Calculated properties

When ordered MgSe0.5Te0.5 (Cm) (P3m1 atomic arrangement) is calculated with HSE06, the volume per atom is 30 Å³/atom.
We ran rMGGAC on SrTlO3 (Pm-3m) (lattice fixed to that of BaTlO3) and found that its DOS near E_F (about ±0.2 eV) is 0.361 states/eV per atom.
When V4TiC5 (R-3m) (under 3 GPa) is calculated with GFN1-xTB (tight binding), the volume per atom is 9 Å³/atom.
When YMnIn (C2/m) is calculated with PET-OMat-S (machine-learned potential), the bulk modulus K is 72 GPa.
We ran PBEsol on Ca2Ag7AuP4 (Pm) (under biaxial strain of +2.4% in the (001) plane) and found that its calculated bandgap energy is 0.0 eV.
When Eu2H3F (P-3m1) is calculated with HSE06, the net magnetization is 2.3 μ_B/atom.
When ReRu2Sb (I4/mmm) is calculated with HISS, the volume per atom is 15 Å³/atom.
When MgSc2Zr (P4/mmm) is calculated with r²SCAN, the volume per atom is 24 Å³/atom.
We ran MACE-MPA-0 (machine-learned potential) on WNi4Al (F-43m) and found that its volume per atom is 12 Å³/atom.
When Co7Ge (Fm-3m) is calculated with optB86b-vdW, the net magnetization is 1.2 μ_B/atom.
When C4F12O5Sb2 (C2/c) (at 3 GPa) is calculated with HSE06+D3(BJ), the volume per atom is 12 Å³/atom. In the lab, C4F12O5Sb2 (C2/c) at ambient pressure shows a volume of 14.76 Å³/atom (diffraction).
When cubic Laves phase uranium dialuminide (+2.4% [001] uniaxial strain, lateral dimensions fixed) is calculated with r2SCAN+SOC, the net magnetization is 0.9 μ_B/atom.
We ran PBEsol on ZnBr3 (C2) (lattice fixed to that of CdBr3) and found that its mean distance to the closest neighbouring atom is 2.433 angstrom and its mean distance between the zinc site and the 4 closest atoms is 2.420 angstrom.
When Y8Au (P-62m) is calculated with r²SCAN, the DOS near E_F (about ±0.2 eV) is 1.019 states/eV per atom.
When Sc2VAsO8 (I-4) is calculated with DSH, the calculated bandgap energy is 5.4 eV.
We ran PBEsol+D3 on Mg2CdZnTe4 (Pmm2) and found that its calculated bandgap energy is 1.8 eV.
We ran r²SCAN on Au5Zn3 (P4/mmm) (under 5 GPa) and found that its volume per atom is 16 Å³/atom.
When NiAl2 (Fm-3m) (lattice fixed to that of PdAl2) is calculated with HSE06, the calculated bandgap energy is 0.0 eV.
We ran PBEsol+DMFT on MnPt14Sn (P4/mmm) and found that its calculated bandgap energy is 0.0 eV.
We ran SevenNet-0 (machine-learned potential) on Co2AgCu2 (R-3m) (remark: without LO-TO splitting) and found that its top zone-centre optical mode is 257 cm⁻¹.
We ran LDA on AgAuNiSn (P3m1) (remark: doubtful: it relaxed to a cell whose proportions differ from the given one's by over 8%) and found that its calculated bandgap energy is 0.0 eV.
When ZrNbPt12Sb2 (I4/mmm) is calculated with PBEsol, the bulk modulus K is 231 GPa.
When vanadium(III) bromide (C2/m) (without spin polarization) is calculated with r2SCAN+D3(BJ), the DOS near E_F (about ±0.4 eV) is 0.767 states/eV per atom and the energy relative to the solution obtained from ferromagnetic initial spins is 1002 meV per V atom.
When ordered LiInTe1.5S0.5 (C2) is calculated with HSE06, the calculated minimum direct energy gap is 2.263 eV.